Calculated properties

* BaLaGaTcO6 (space group R3): hybrid DFT (HSE06) calculated band gap 2.88 eV
* KAl23O34 (space group Cm): hybrid DFT (HSE06) calculated band gap 3.22 eV
* Ru2InSb5 (space group P2_1/c): r²SCAN+rVV10 calculated band gap 0.00 eV
* Sr2PdPt (space group Amm2): r²SCAN+rVV10 calculated band gap 0.00 eV
* Na8MgIn6TiS16 (space group R-3m), start: r²SCAN: GW (G0W0 from r²SCAN) calculated band gap 1.50 eV
* Sr3NiO4 (space group R-3c): r²SCAN+U calculated band gap 2.24 eV
* NiAs-type CrSe: r²SCAN+rVV10 calculated band gap 0.00 eV
* Nb4CrC4 (space group I4/m): DFT-PBEsol calculated band gap 0.00 eV
* Pt2CrO7 (space group P6_3mc): r²SCAN+rVV10 calculated band gap 1.78 eV
* Cs2(H3PO4)(SeO4) (space group P21/c): DFT (r2SCAN) calculated band gap 5.24 eV
* MgHg3O4 (space group P-1): r²SCAN+rVV10 calculated band gap 1.11 eV
* Mn2Pd2H (space group Cmce): DFT (r2SCAN) calculated band gap 0.00 eV
* As2O3 (space group R3m): HSE06+D3 calculated band gap 4.45 eV; vs experimental value: As2O3 (monoclinic, P21/c): band gap = 4.0 eV
* SrCdHf2O6 (space group Pmn2_1): hybrid DFT (HSE06) calculated band gap 4.65 eV
* ZrRuO4 (space group Pca2_1): DFT (r2SCAN) calculated band gap 0.00 eV
* Zn2Co3MoS8 (space group P-43m): hybrid DFT (HSE06) calculated band gap 1.31 eV
* Ag2GaIO6 (space group R-3): hybrid DFT (HSE06) calculated band gap 0.86 eV
* In2SiO5 (space group Pbcm): DFT (r2SCAN) calculated band gap 2.82 eV
* CuAl2PN4 (space group Pc): hybrid DFT (HSE06) calculated band gap 3.78 eV
* SrVO3F (space group R3): DFT (r2SCAN) calculated band gap 3.66 eV
* CrIr2Ag (space group Pmma): DFT (r2SCAN) calculated band gap 0.00 eV
* ScSi2O6 (space group P2/c): DFT (r2SCAN) calculated band gap 3.92 eV
* Na2Cd3S6 (space group P-4m2), start: HSE06: GW (G0W0 from HSE06) calculated band gap 1.82 eV
* PbZrS3 (space group Pnma): DFT (r2SCAN) calculated band gap 1.59 eV
* Li4ZrO3(O2) (space group C2/m): hybrid DFT (HSE06) calculated band gap 4.61 eV
* BaW2P2Se2 (space group Pmm2): HSE06 with spin-orbit coupling calculated band gap 0.92 eV
* α-NaVO3: DFT (r2SCAN) calculated band gap 3.62 eV; vs experimental value: band gap = 3.1 eV (powder, 295 K, diffuse reflectance)
* AgGeF3 (space group P2_13): DFT (r2SCAN) calculated band gap 4.05 eV
* Cu2In2O5 (space group Pna2_1): hybrid DFT (HSE06) calculated band gap 2.46 eV
* Fe3O4 (space group P21/m): r²SCAN+U calculated band gap 0.96 eV
* InAl3S6 (space group P31): hybrid DFT (HSE06) calculated band gap 3.24 eV
* Mn2PdBi2 (space group Cm): r²SCAN+rVV10 calculated band gap 0.00 eV